DFT results

Experimentally, LiSbO3 (Pnna) has a volume of 10.78 Å³/atom (diffraction). When LiSbO3 (space group R-3) is calculated with vdW-DF-cx, the average volume per atom is 12 A^3/atom. In the lab, AgI (F-43m) shows a volume of 34.31 Å³/atom (diffraction). When zinc-blende AgI is calculated with WC, the average volume per atom is 34 A^3/atom. We ran PET-MAD-S 1.6+D3(BJ) (machine-learned potential) on YGaInN3 (space group Cc) and found that its average volume per atom is 15 A^3/atom. When NiGe (Pnma) is measured, the volume is 13.40 Å³/atom (diffraction). When MnP-type NiGe is calculated with r²SCAN, the average volume per atom is 13 A^3/atom. When CaPbTi2O6 (space group Pmm2) is calculated with SCAN, the average volume per atom is 13 A^3/atom. When Ta2BP (space group R-3m) is calculated with r2SCAN+rVV10, the average volume per atom is 14 A^3/atom. We ran GGA-PBE on HfSnSi2O8 (space group Cm) and found that its average volume per atom is 11 A^3/atom. We ran SevenNet-0 (machine-learned potential) on CrTiN2 (space group P4/mmm) and found that its average volume per atom is 9 A^3/atom. When SrAlGe (space group P-6m2) is calculated with PET-MAD-S 1.6 (machine-learned potential), the average volume per atom is 25 A^3/atom. In the lab, MgTi2O5 (Cmcm) shows a volume of 11.37 Å³/atom (diffraction). We ran GGA-PBE on karrooite (MgTi2O5) and found that its average volume per atom is 12 A^3/atom. Experiment gives Mo (Im-3m) a volume of 15.59 Å³/atom (diffraction). We ran GGA-PBEsol on bcc Mo and found that its average volume per atom is 15 A^3/atom. We ran GGA-PBEsol on ordered Hf0.5Ti0.5N (space group P-3m1) and found that its average volume per atom is 11 A^3/atom. Measurements on SrC2 (I4/mmm) find a volume of 19.09 Å³/atom (diffraction). We ran GGA-PBEsol on tetragonal SrC2 (space group I4/mmm) and found that its average volume per atom is 19 A^3/atom. When ScGaS3 (space group P3m1) is calculated with PBE+D3(BJ), the average volume per atom is 21 A^3/atom. We ran PET-MAD-S 1.6 (machine-learned potential) on InGa2B3N3P3 (space group P31m) and found that its average volume per atom is 12 A^3/atom. We ran rSCAN on In2AlGaP4 (space group Cm) and found that its average volume per atom is 23 A^3/atom. We ran PET-MAD-S 1.6 (machine-learned potential) on K5Cl3Br2 (space group C2/m) and found that its average volume per atom is 33 A^3/atom. When Mg4Sn3SiN8 (space group P3m1) is calculated with GGA-PBE, the average volume per atom is 14 A^3/atom. In the lab, Ag (Fm-3m) shows a volume of 17.05 Å³/atom (293 K, diffraction). When Ag (space group Fm-3m) is calculated with GGA-PBE, the average volume per atom is 18 A^3/atom. When SiC (R3m) is measured, the volume is 10.36 Å³/atom (diffraction). We ran PET-OMat-S (machine-learned potential) on SiC (space group P3m1) and found that its average volume per atom is 11 A^3/atom. When ordered Sn0.25Si0.25Ge0.5 (space group P3m1) is calculated with GGA-PBE, the average volume per atom is 26 A^3/atom. When TaMoCN (space group P-6m2) is calculated with GGA-PBEsol, the average volume per atom is 12 A^3/atom. When PdTa2Se5 (space group Cmcm) is calculated with PBE+D3(BJ), the average volume per atom is 22 A^3/atom. When Ni2Si (P63/mmc) is measured, the volume is 10.51 Å³/atom (diffraction). When Ni2Si (space group Fm-3m) is calculated with GGA-PBE, the average volume per atom is 13 A^3/atom. We ran r²SCAN on RuPt (space group Pmn21) and found that its average volume per atom is 14 A^3/atom. When BeZn5O6 (space group P31m) is calculated with GGA-PBE, the average volume per atom is 11 A^3/atom. We ran GGA-PBE on ordered Hf0.75Ti0.25O2 (space group I-42m) and found that its average volume per atom is 11 A^3/atom. When La2MgIn9 (space group P-3m1) is calculated with PET-OMAD-S (machine-learned potential), the average volume per atom is 25 A^3/atom. When BaPb2Zn3O6 (space group C2) is calculated with GGA-PBEsol, the average volume per atom is 16 A^3/atom. When Sb (R-3m) is measured, the volume is 30.14 Å³/atom (diffraction). We ran LDA on rhombohedral Sb (space group R-3m) and found that its average volume per atom is 29 A^3/atom. When ordered CuAl0.5Ga0.5Se2 (space group I-4) is calculated with r²SCAN, the average volume per atom is 22 A^3/atom. Experimentally, ZrSiSe (P4/nmm) has a volume of 18.30 Å³/atom (diffraction). We ran MACE-MPA-0 (machine-learned potential) on ZrSiSe (space group P4/nmm) and found that its average volume per atom is 19 A^3/atom.